Crystal  Symmetry  Functional  Remark  Result  experiment
L12 ZrIr3  -  MACE-MPA-0 (machine-learned potential)  -  volume 15.9 Å³/atom  volume = 15.33 Å³/atom (diffraction)
tetragonal BTO  P4mm  r2SCAN  without LO-TO splitting  top optical phonon 552 cm-1  highest zone-centre phonon = 520 cm⁻¹ (tetragonal perovskite, powder, 300 K, Raman spectroscopy)